Compound; Symmetry; System; Theory; Remark; Work function [eV]; expt.
β-Sn; I41/amd; (100) surface, 8.9 Å film; GGA-PBE; -; 4.11; work function = 4.4 eV ((100) face)
Ru2GeSi (001); P2_1, #4; slab thickness = 9.5 Å; LDA; -; 4.67; -
Pt2V; -; slab cut parallel to the (001) plane, ~13 Å thick; r²SCAN+rVV10; -; 5.32; -
Cu5Ni (010); C2/m, #12; slab thickness = 11.3 Å; LDA; -; 4.89; -
VSi2 (vanadium disilicide); -; slab cut parallel to the (0001) plane, ~8 Å thick, outermost V replaced by Ta; GGA-PBEsol; doubtful; 3.96; -
galena (lead(II) sulfide); -; (110) facet, slab thickness = 14.6 Å; LDA; -; 4.48; PbS (Fm-3m): work function = 4.8 eV
Mn4Cu; R-3m; (10-11) surface, 6.4 Å film; GGA-PBEsol; doubtful; 4.52; -
WN; P63mc; (10-10) surface, 10.0 Å film; r²SCAN; doubtful: the cells may differ in a second way, such as a distortion that only some of them made, so their differences needn't come from the stated change; 4.88; WN (phase not stated): work function = 5 eV (capacitor top electrode material)
fluorite-type Ga2Au (111); -; slab thickness = 10.5 Å; PBEsol+D3; -; 4.32; -
CrB2 (chromium diboride); -; slab cut parallel to the (11-20) plane, ~7 Å thick, outermost Cr replaced by V; GGA-PBEsol; -; 5.32; -
Ag (elemental silver); -; slab cut parallel to the (0001) plane, ~14 Å thick, outermost Ag replaced by Ni; PW91; -; 4.78; -
TiGeSi; F222; (110) surface, 6.4 Å film; AM05; -; 4.52; -
rock-salt LaSb; Fm-3m; (001) surface, 13.1 Å film; rev-vdW-DF2; -; 4.00; -
CoP; -; (001) film, about 11 Å thick; optB88-vdW; -; 5.27; -
PbSnSb2; P-6m2; (11-20) surface, 10.3 Å film; LDA; -; 4.67; -
Na2SeO (110); P4/mmm, #123; slab thickness = 6.2 Å; GGA-PBE; -; 4.32; -
Au5Pt (100); C2/m, #12; slab thickness = 14.2 Å; GGA-PBE; -; 5.24; -
IrVO4 (100); Cmmm, #65; slab thickness = 9.4 Å; LDA; -; 6.21; -
AuLa (010); Cmcm, #63; slab thickness = 11.4 Å; revPBE; -; 1.78; -
Th2Al; I4/mcm; (101) surface, 6.7 Å film; r²SCAN; -; 3.14; -
L12 PtCo3 (111); -; slab thickness = 6.2 Å; r²SCAN; -; 5.02; -
C (carbon); R-3m, #166; 2D form, 5-layer-thick film; LDA; -; 4.70; C (graphene, P63/mmc): work function = 4.31 eV (monolayer, film, 300 K, scanning Kelvin probe microscopy with gold-calibrated tip)
PtPdSTe; R3m, #160; 2D form, thickness 1 layer; LDA; doubtful; 5.82; -
β-Hg; I4/mmm; (101) surface, 12.5 Å film; LDA; -; 3.43; Hg (solid, R-3m): work function = 4.43 eV (polycrystal, 173 K)
MoP2; Cmc21; (010) surface, 5.6 Å film; vdW-DF2; -; 4.94; -
WTe2 (tungsten telluride); -; Sb substituting for Te (Sb_Te) in a sheet, 7.14% Sb-doped, at an in-plane biaxial strain of +1%; LDA; doubtful; 4.90; -
MoSeTe; -; Br substituting for Te (site 1 of 2) in a sheet, 25% Br; r²SCAN+SOC; doubtful; 4.95; -
CoFeMn (100); I4mm, #107; slab thickness = 4.2 Å; GGA-PBEsol; -; 3.99; -
AgCo3 (100); I4/mmm, #139; slab thickness = 7.4 Å; GGA-PBE; -; 4.51; -
TiHfSi2 (010); Pmn2_1, #31; slab thickness = 19.9 Å; GGA-PBEsol; -; 2.85; -
WAs2 (tungsten diarsenide); C2/m, #12; (100) facet, slab thickness = 16.0 Å; WC; -; 4.70; -
MnP-type palladium monogermanide (010); Pnma, #62; slab thickness = 3.6 Å; GGA-PBEsol; -; 4.82; -